- AgH$_2$OCl (Pmma, no. 51): DFT-r2SCAN volume 13.8 A^3/atom
- PbCdS$_2$ (P3m1, no. 156): PET-MAD-S 1.6 (machine-learned potential) volume 29.9 A^3/atom
- RbO4Cl (P42/nmc): DFT-PBEsol volume 17.4 A^3/atom; vs lab value: RbO4Cl (Pnma): volume 16.82 Å³/atom (diffraction)
- Hf$_4$SnS$_3$Se$_7$ (P3m1, no. 156), -1.6% uniaxial strain along [1-100]: r2SCAN+D3(BJ) volume 24.2 A^3/atom
- Si2H8N2 (P21/c): rVV10 volume 10.2 A^3/atom
- CoPd$_3$ (Pmmn, no. 59): EAM (force field) volume 14.0 A^3/atom
- γ-Mg$_2$GeO$_4$: rigid-ion Morse (force field) volume 10.4 A^3/atom; vs lab value: volume 10.01 Å³/atom (diffraction)
- Ga1 Na1 Te2 (P4̄m2), +1% biaxial strain in the (001) plane: DFT-r2SCAN volume 34.6 A^3/atom
- GeSc$_2$Te$_4$ (R$\bar{3}$m, no. 166): DFT (LDA) volume 28.5 A^3/atom
- SnSe$_2$ (R$\bar{3}$m, no. 166): vdW-DF-cx volume 26.9 A^3/atom; vs lab value: SnSe2 (P-3m1): volume 25.64 Å³/atom (diffraction)
- Rh$_4$NiCu (P3m1, no. 156): TM volume 13.0 A^3/atom
- In$_3$Ga$_3$P$_2$As$_4$ (P3m1, no. 156), +2.4% biaxial strain in the (11-20) plane: SG4 volume 25.2 A^3/atom